First-principles data

| crystal | space group | case | functional | remark | result | observed |
|---|---|---|---|---|---|---|
| HfZrNb2N4 (hafnium zirconium niobium nitride) | Pmm2, No. 25 | under biaxial strain of +2% in the (001) plane, other dimensions fixed | r2SCAN | - | calculated band gap E_g 0.00 eV | - |
| Sn2SeTe | R-3m, No. 166 | 6 GPa | PBEsol | - | calculated band gap E_g 0.00 eV | - |
| AgCuHgI4 (silver copper mercury iodide) | P222, No. 16 | biaxially strained by +1.6% in the (100) plane | GFN1-xTB (tight binding) | - | atomic volume 36.8 Å3/atom | - |
| Ta3Nb3V2N8 (tantalum niobium vanadium nitride) | P3m1, No. 156 | under biaxial strain of -2.4% in the (0001) plane, other dimensions fixed | MACE-MPA-0 (machine-learned potential) | - | E(ε) − E(0) 30.82 meV atom⁻¹; average in-plane normal stress (+ tensile, − compressive) -20.98 GPa | - |
| In4PAs3 | I-42m, No. 121 | - | PBE | - | Hill shear modulus 26.55 GPa; VRH Young's modulus 67.88 GPa; elastic stiffness c11 74.40 GPa; elastic stiffness c12 39.27 GPa; elastic stiffness c13 39.46 GPa; elastic stiffness c33 74.37 GPa | - |
| RuFe3C4 (ruthenium iron carbide) | R3, No. 146 | biaxially strained by -2.25% in the (11-20) plane | LDA | doubtful: the gap is so narrow that the bands may be inverted | hole conductivity effective mass (directional harmonic mean) 2.266 m_0 | - |
| WNb2CN2 | P-6m2, No. 187 | - | PBEsol | - | ΔH_f -0.78 eV/atom | - |
| Li2TaNbO6 (lithium tantalum niobium oxide) | C2, No. 5 | - | PBE | - | calculated band gap E_g 3.80 eV | - |
| magnesium titanate | P4mm, No. 99 | 10 GPa | MACE-MPA-0 (machine-learned potential) | - | atomic volume 11.6 Å3/atom | MgTiO3 (R-3) at ambient pressure: volume = 10.25 Å³/atom (diffraction) |
| B3NPAs | Cm, No. 8 | 2.5 GPa | GFN1-xTB (tight binding) | - | calculated band gap E_g 0.46 eV | - |
| hexagonal WC | P-6m2 | +3.6% shear strain between [1-100] and [11-20] | WC+SOC | - | electronic DOS in a window of about ±0.2 eV centered on the Fermi energy 0.153 states/eV per atom; average band velocity magnitude at E_F 4.897 10⁵ m/s | - |
| Bi2Sb2Se3STe2 | Pm, No. 6 | applied [100]–[010] shear of +1.5% | HSE06@PBE | - | calculated band gap E_g 0.91 eV | - |